DFT results

1. calcium nickel tungsten oxide (Ca₂NiWO₆) (space group P2₁/c): r2SCAN mean atomic volume 11.4 A^3/atom; vs measured: volume = 11.50 Å³/atom (diffraction)
2. magnesium zirconium oxide (Mg₂Zr₅O₁₂) (space group P1): r2SCAN mean atomic volume 11.6 A^3/atom
3. yttrium silver sulfide (Y₂AgS) (space group Cmcm): r²SCAN+rVV10 mean atomic volume 22.8 A^3/atom
4. scandium zinc silicide (Sc₂Zn₃Si) (space group Pmc2₁): r2SCAN mean atomic volume 16.8 A^3/atom
5. CaGe₄O₉ (space group C2): HSE06 mean atomic volume 12.2 A^3/atom
6. scandium indium telluride (Sc₃In₂Te₆) (space group C2/m): r²SCAN+rVV10 mean atomic volume 30.8 A^3/atom
7. Hf₄C₃As (space group P6₃/mmc): r2SCAN mean atomic volume 14.1 A^3/atom
8. Ge₄SiSe₆ (space group P1), spin polarisation off: r²SCAN+rVV10 mean atomic volume 27.2 A^3/atom
9. HfTi3N4 (space group Cmmm): r2SCAN mean atomic volume 10.1 A^3/atom
10. beta-Ga2Se3 (space group Cc): rev-vdW-DF2 mean atomic volume 25.1 A^3/atom; vs measured: volume = 24.56 Å³/atom (diffraction)
11. intermetallic MgPt₂Al (space group P4/mmm): r2SCAN mean atomic volume 15.0 A^3/atom
12. hafnium titanium carbide (HfTi₂C₃) (space group Immm): r2SCAN mean atomic volume 11.0 A^3/atom